{"compound": "LiNbO3-type ZnTiO3", "space_group": "R3c", "method": "r2SCAN+rVV10", "volume [Å³ per atom]": 10.2}
{"compound": "Bi2TeSe2", "space_group": "Pnma", "method": "r2SCAN+rVV10", "volume [Å³ per atom]": 30.5, "measured": "Bi2TeSe2 (R-3m): volume 29.43 Å³/atom (diffraction)"}
{"compound": "NiAs-type MgPo", "method": "HSEsol", "volume [Å³ per atom]": 28.1}
{"compound": "NiV2Se4", "space_group": "C2/m", "method": "r2SCAN meta-GGA", "volume [Å³ per atom]": 18.8, "measured": "volume 17.41 Å³/atom (diffraction)"}
{"compound": "Zr2CAs", "space_group": "R-3m", "method": "r2SCAN meta-GGA", "volume [Å³ per atom]": 16.5}
{"compound": "Ca3P3N7", "space_group": "Cc", "method": "r2SCAN meta-GGA", "volume [Å³ per atom]": 12.4}
{"compound": "BaZn2Bi2", "space_group": "I4/mmm", "system": "spin-restricted", "method": "r2SCAN meta-GGA", "volume [Å³ per atom]": 29.4}
{"compound": "SrI2", "space_group": "Pnma", "method": "r2SCAN+rVV10", "volume [Å³ per atom]": 38.2, "measured": "volume 42.38 Å³/atom (diffraction)"}
{"compound": "Zr5Te4", "space_group": "I4/m", "method": "r2SCAN+rVV10", "volume [Å³ per atom]": 25.1, "measured": "volume 24.74 Å³/atom (293 K, diffraction)"}
{"compound": "EuPt5InP2", "space_group": "P4/mmm", "method": "r2SCAN meta-GGA", "volume [Å³ per atom]": 16.6}
{"compound": "Na2HfSe3", "space_group": "C2/m", "method": "HSE06+D3", "volume [Å³ per atom]": 22.2}
{"compound": "cubic perovskite TlMnCl3", "method": "r2SCAN+rVV10", "volume [Å³ per atom]": 24.5}
{"compound": "CrZrOF5", "space_group": "P1", "method": "r2SCAN+U", "volume [Å³ per atom]": 14.7}
{"compound": "GdPt", "space_group": "Pnma", "method": "r2SCAN meta-GGA", "volume [Å³ per atom]": 22.6, "measured": "volume 22.25 Å³/atom (diffraction)"}
{"compound": "RbCdAs", "space_group": "P6_3/mmc", "method": "HSEsol", "volume [Å³ per atom]": 31.3}
{"compound": "SbSeBr", "space_group": "Pnma", "method": "HSEsol", "volume [Å³ per atom]": 28.7}
{"compound": "Cs2HgSn", "space_group": "Cmcm", "method": "r2SCAN meta-GGA", "volume [Å³ per atom]": 47.6}
{"compound": "Ta4ZnB4", "space_group": "Immm", "method": "DFT (PBE)", "volume [Å³ per atom]": 11.7}
{"compound": "UOsSi", "space_group": "Pnma", "method": "r2SCAN meta-GGA", "volume [Å³ per atom]": 18.0}
{"compound": "B4O5S", "space_group": "C2", "method": "DFT (PBE)", "volume [Å³ per atom]": 30.6}
{"compound": "CsAgF3", "space_group": "Pm-3m", "method": "r2SCAN meta-GGA", "volume [Å³ per atom]": 17.2, "measured": "CsAgF3 (I4/mcm): volume 17.94 Å³/atom (diffraction)"}
{"compound": "Cs6Na2Te", "space_group": "Fm-3m", "method": "DFT (PBE)", "volume [Å³ per atom]": 87.9}
{"compound": "MnCo3C", "space_group": "Pm-3m", "method": "DFT (PBE)", "volume [Å³ per atom]": 10.5}
{"compound": "Cs2LiInBi2", "space_group": "Ibam", "method": "DFT (PBE)", "volume [Å³ per atom]": 40.6}
{"compound": "NaSbTe2", "space_group": "R-3m", "method": "r2SCAN meta-GGA", "volume [Å³ per atom]": 31.7}
{"compound": "Rh2Au6Ga3", "space_group": "Immm", "system": "spin-restricted", "method": "r2SCAN meta-GGA", "volume [Å³ per atom]": 16.3}
{"compound": "AgPO3", "space_group": "I-4", "method": "DFT (PBE)", "volume [Å³ per atom]": 25.5, "measured": "AgPO3 (P21/c): volume 13.24 Å³/atom (293 K, diffraction)"}
{"compound": "Cr4Si3F24", "space_group": "R-3", "method": "r2SCAN+U", "volume [Å³ per atom]": 11.3}
{"compound": "KFePdF6", "space_group": "P4/nmm", "method": "r2SCAN+U", "volume [Å³ per atom]": 15.2}
{"compound": "Li5Fe3N4", "space_group": "Cmmm", "method": "r2SCAN meta-GGA", "volume [Å³ per atom]": 9.9}
{"compound": "Mn2GeRuO6", "space_group": "R3", "method": "r2SCAN meta-GGA", "volume [Å³ per atom]": 10.5}
{"compound": "LiSrSb", "space_group": "Pnma", "method": "r2SCAN+rVV10", "volume [Å³ per atom]": 27.1, "measured": "volume 27.29 Å³/atom (diffraction)"}